Simulation summary

Q: What does DFT-r2SCAN give for ReCr2O6 [P42/mnm, no. 136]?
A: The V/N is 10.2 A^3/atom.
Measurements on it find a volume of 10.22 Å³/atom (diffraction).

Q: What does rVV10 give for NiV2Se6 [C2/m, no. 12]?
A: The V/N is 20.6 A^3/atom.

Q: What does r2SCAN+rVV10 give for ScNiZnAl [Imm2]?
A: The V/N is 14.5 A^3/atom.

Q: What does DFT-PBEsol give for PdRu6 [C2/m, no. 12]?
A: The V/N is 13.5 A^3/atom.

Task: estimate the OFR2 result for SnC5Si2 [I-4, no. 82].
Answer: V/N 10.3 A^3/atom

Task: estimate the PET-OMat-S (machine-learned potential) result for In3Ga2As2PSb2 [C2].
Answer: V/N 29.1 A^3/atom

Task: estimate the MACE-MPA-0 (machine-learned potential) result for RbCrVCl6 [P312, no. 149].
Answer: V/N 29.3 A^3/atom

Q: What does DFT-PBEsol give for LaCu2P2 [P-3m1]?
A: The V/N is 17.8 A^3/atom.

Q: What does SevenNet-l3i5+D3(BJ) (machine-learned potential) give for ordered Al0.5In0.375Ga0.125N [Cm, no. 8]?
A: The V/N is 12.4 A^3/atom.

Task: estimate the rev-vdW-DF2 result for Ni5SiSe2 [I4/mmm, no. 139].
Answer: V/N 14.1 A^3/atom

Q: What does DFT-r2SCAN give for Ca2Pd2In [C2/c, no. 15]?
A: The V/N is 22.9 A^3/atom.

Q: What does DFT-r2SCAN give for MoIr2 [I41/amd, no. 141]?
A: The V/N is 14.5 A^3/atom.